Simulation summary

compound & symmetry & case & method & remark & result & measured \\
\hline
Mo2CuLaO6 & P4/mmm & - & CHGNet 0.3.0 (machine-learned potential) & - & V/N 13.1 Å³ per atom & - \\
Sn3HfS8 & I-42m & - & PET-OMat-S (machine-learned potential) & - & E_form -0.49 eV atom⁻¹ & - \\
orthorhombic tin monoselenide & Pnma & uniaxially strained by +2.25% along [010], zero transverse strain & GW (G0W0@PBE) & doubtful: the k-points may have missed a band edge, or a crossing of bands & computed bandgap 0.98 eV & unstrained SnSe (orthorhombic, Pnma): band gap = 0.9 eV \\
CaAl2HfO6 & P4/mmm & - & DFT (r2SCAN) & - & computed lowest direct bandgap 3.382 eV & - \\
Pd2PtCoSi4 & Pm & ε_[010] = -1%, uniaxial & DFT (PBEsol) & - & first-shell Si bond distance (max.) 2.631 Å; avg. transverse strain εT 0.413 % & - \\
Co7PtGe7Si & Cm & (010) plane strained biaxially by -2% & r2SCAN+rVV10 & - & V/N 12.9 Å³ per atom & - \\
Al8NiCuMo2 & P4/mmm & (100) plane strained biaxially by -3.6% & DFT (PBEsol) & - & unit-cell parameter c 5.320 Å; mass density 4.431 g/cm³; average nearest-neighbor distance 2.522 Å; minimum distance from Al to its nearest neighbors 2.512 Å; first-shell Al bond distance (max.) 3.213 Å; strain perpendicular to the (100) plane 3.948 % & - \\
MgKAs & P4/nmm & lattice parameters set to KMgSb values & DFT (PBEsol) & - & CBM effective mass 0.11 m0 & - \\
NiNd2O4 & I4/mmm & at a pressure of 6 GPa & SevenNet-l3i5 (machine-learned potential) & not the ground state & V/N 12.7 Å³ per atom & NiNd2O4 (I4/mmm) at ambient pressure: volume = 12.96 Å³/atom (diffraction) \\
VWSeTe3 & P3m1 & (0001) plane strained biaxially by +1.2% & rev-vdW-DF2 & - & magnetic moment per atom 0.15 μB/atom & - \\
GeSi5C6 & P3m1 & +3% uniaxial strain along [11-20] & DFT-LDA & - & CBM effective mass 0.40 m0 & - \\
VTiSi4 & Amm2 & - & MS2 & - & DOS near EF (about ±0.2 eV) 0.444 states/eV per atom & - \\
Al4P2AsSb & Pmm2 & -1% uniaxial strain along [010] & SevenNet-l3i5 (machine-learned potential) & - & E_strain 0.649 meV atom⁻¹; uniaxial tensile stress (negative in compression) -0.874 GPa & - \\
TaNb3P4 & C2 & +0.75% uniaxial strain along [100] & DFT (r2SCAN) & - & E_strain 1.022 meV atom⁻¹; uniaxial tensile stress (negative in compression) 2.880 GPa & - \\
4H-silicon carbide & P63mc & at a pressure of 7.5 GPa & GW (G0W0@PBEsol) & - & computed lowest direct bandgap 4.367 eV & SiC (3C, F-43m) at ambient pressure: smallest direct gap = 6.0 eV (298 K) \\
CdSb4 & P21/c & - & revPBE+D3(BJ) & - & DOS near EF (about ±0.2 eV) 0.083 states/eV per atom & - \\